Computed values

According to PBE, cubic K2TaNbO6 (Fm-3m) has a cell volume per atom of 13.0 A^3/atom. Measurements on ZrSi (Cmcm) find a volume of 17.49 Å³/atom (diffraction). At the PET-OMat-S (machine-learned potential) level, beta-ZrSi (Cmcm) shows a cell volume per atom of 17.7 A^3/atom. According to PET-OMat-S (machine-learned potential), Cd4Se3Te (Pmm2) has a cell volume per atom of 31.4 A^3/atom. According to MACE-MPA-0 (machine-learned potential), monoclinic Sn4GeSi4C3 (Cm) (remark: doubtful: it relaxed to a cell whose proportions differ from the given one's by over 8%) has a cell volume per atom of 19.1 A^3/atom. According to PET-OMat-S (machine-learned potential), monoclinic Hf2W2N5 (C2/m) has a cell volume per atom of 11.5 A^3/atom. According to r2SCAN+D3(BJ)-ATM, tetragonal Ga4P2SbAs (I-4) has a cell volume per atom of 22.5 A^3/atom. According to r2SCAN, chalcopyrite CdGeAs2 has a cell volume per atom of 25.3 A^3/atom. According to PBE, tetragonal La2ScTiO6 (I4/m) has a cell volume per atom of 12.9 A^3/atom. According to MACE-MPA-0 (machine-learned potential), In2AsSb (P3m1) has a cell volume per atom of 32.9 A^3/atom. At the MACE-MPA-0 (machine-learned potential) level, trigonal Ru2Co5Ge2Si2 (P3m1) shows a cell volume per atom of 12.8 A^3/atom. At the r2SCAN level, TiTa2Al9 (Fmmm) shows a cell volume per atom of 15.6 A^3/atom. At the PBE level, cubic CsKAgGaF6 (F-43m) shows a cell volume per atom of 17.2 A^3/atom. At the PBEsol level, ScVB2 (Pmn21) shows a cell volume per atom of 10.7 A^3/atom. According to PBEsol, monoclinic TaP4 (C2/c) has a cell volume per atom of 16.9 A^3/atom. Experiment gives TlInS2 (P63/mmc) a volume of 23.43 Å³/atom (diffraction). At the PET-OMat-S (machine-learned potential) level, orthorhombic TlInS2 (I222) shows a cell volume per atom of 27.0 A^3/atom. Experiment gives Si (Fd-3m) a volume of 20.02 Å³/atom (298 K, diffraction). At the revPBE level, diamond cubic Si (Fd-3m) shows a cell volume per atom of 20.8 A^3/atom. According to r2SCAN, cubic Na3SI (Pm-3m) has a cell volume per atom of 29.4 A^3/atom. According to PBE+D3(BJ), Hf2ZrS6 (C2/m) has a cell volume per atom of 21.7 A^3/atom. According to PBEsol, tetragonal ZrNbO4 (P-4m2) has a cell volume per atom of 10.7 A^3/atom. In the lab, Fe (Im-3m) shows a volume of 11.70 Å³/atom (8 K, diffraction). According to EAM (force field), bcc Fe (Im-3m) has a cell volume per atom of 11.6 A^3/atom. At the LDA level, tetragonal NaBiSe2 (I41/amd) shows a cell volume per atom of 25.1 A^3/atom. According to EAM (force field), tetragonal Fe2CoAl (P4/mmm) (remark: doubtful: it relaxed to a cell whose proportions differ from the given one's by over 8%) has a cell volume per atom of 12.4 A^3/atom. At the PBE+D3(BJ) level, NbWS3Se (Cm) shows a cell volume per atom of 18.4 A^3/atom. Measurements on AgTaO3 (R3c) find a volume of 12.10 Å³/atom (diffraction). According to PBE, rhombohedral AgTaO3 (R-3c) has a cell volume per atom of 12.5 A^3/atom. In the lab, Ag3AsO4 (P-43n) shows a volume of 14.31 Å³/atom (diffraction). At the r2SCAN level, cubic Ag3AsO4 (P-43n) shows a cell volume per atom of 14.5 A^3/atom. Experiment gives ZrFe6Ge6 (P6/mmm) a volume of 13.59 Å³/atom (diffraction). According to MACE-MPA-0 (machine-learned potential), hexagonal ZrFe6Ge6 (P6/mmm) has a cell volume per atom of 13.8 A^3/atom. At the PBE level, YScSi2O7 (C2) shows a cell volume per atom of 12.4 A^3/atom. At the PET-OMat-S (machine-learned potential) level, trigonal InAlPAs (P3m1) shows a cell volume per atom of 24.9 A^3/atom. According to PBEsol, Fe6Sn3SiGe2 (P3m1) has a cell volume per atom of 15.2 A^3/atom. At the PBEsol level, Si5C3 (P-43m) shows a cell volume per atom of 12.5 A^3/atom. According to PBE, hexagonal FeBC (P63mc) has a cell volume per atom of 8.1 A^3/atom. According to SevenNet-l3i5 (machine-learned potential), rhombohedral GaAlAs2 (R3m) has a cell volume per atom of 23.7 A^3/atom.